Calculated properties

PtAl, (001) film, about 7 Å thick
functional: DFT (PBEsol)
density of states within about 0.2 eV of the Fermi energy: 0.321 states/eV per atom

Ta3CN2 (Amm2), Bi substituting for Ta (3-fold site), 8.33% Bi
functional: DFT (PBE)
lattice constant a: 2.919 angstrom
unit-cell edge length b: 9.439 angstrom
cell parameter along the c axis: 5.269 angstrom
average bond length at the dopant site (3 nearest neighbors): 2.398 angstrom
atomic volume change ΔΩ/Ω0: 2.591 %

TiVS4 (P-3m1), Al substitutional on vanadium (Al_V), under -2.4% of biaxial strain in the (0001) plane, 1 in 4
functional: PBE+D3(BJ)
density of states within about 0.4 eV of the Fermi energy: 0.395 states/eV per atom
spin polarisation near the Fermi level: 10.02 %
maximum atom-resolved spin moment: 0.176 Bohr magnetons

MnZn (Pm-3m)
functional: DFT (PBE)
remark: not the ground state; doubtful
spin polarisation near the Fermi level: -32.84 %

AlSb (F-43m)
functional: PBE+D3(BJ)
calculated Eg: 1.2 eV
measured: band gap = 1.62 eV (cubic, 298 K)

B2 CoFe (Pm-3m), (110) surface, 8.0 Å film
functional: revPBE
workfunction: 4.4 eV

YAlO3 (P3m1)
functional: MACE-MPA-0 (machine-learned potential)
mean atomic volume: 13 Å3/atom
measured: YAlO3 (P63/mmc): volume = 12.34 Å³/atom (diffraction)

Cu3S4 (Fd-3m)
functional: DFT (LDA)
density of states within about 0.4 eV of the Fermi energy: 0.792 states/eV per atom

Li2SiGeO5 (Cc)
functional: DFT (LDA)
remark: doubtful
hole effective mass mh* harmonically averaged over directions: 3.485 m_e

B2 CoAl (Pm-3m)
functional: SevenNet-0 (machine-learned potential)
mean atomic volume: 12 Å3/atom

MgZn2Te3, film with its surfaces parallel to the (100) planes, about 11 Å thick ({110} on the underlying cubic axes), with Se for the outermost Te
functional: r²SCAN+D3(BJ)
VBM depth below vacuum: 5.7 eV

Al8AsP3Sb4 (I-4m2)
functional: r²SCAN+D3(BJ)
hole effective mass mh* harmonically averaged over directions: 0.254 m_e
energy of mixing ΔE_mix (reference states: Al2AsSb and Al2PSb, both in space group P-4m2): 1.322 meV atom⁻¹

MoReS4 (Cm), 2D sheet, 3 layers
functional: optB88-vdW
workfunction: 4.7 eV

TiWC (P3m1)
functional: DFT (PBE)
density of states within about 0.2 eV of the Fermi energy: 0.327 states/eV per atom
Fermi velocity averaged over the Fermi surface: 2.187 10⁵ m/s
G_VRH: 123.9 GPa
aggregate Young's modulus Y (VRH): 317.7 GPa
elastic stiffness constant C11: 450.2 GPa
elastic stiffness constant C12: 160.5 GPa

Hg2SeTe (P3m1), (11-20) surface, 8.8 Å film
functional: DFT (LDA)
VBM depth below vacuum: 5.4 eV

Al4GaN5 (R3m), neutral Ga vacancy, 40-atom cell, from the pure elements
functional: DFT (PBEsol)
E_f: 7.5 eV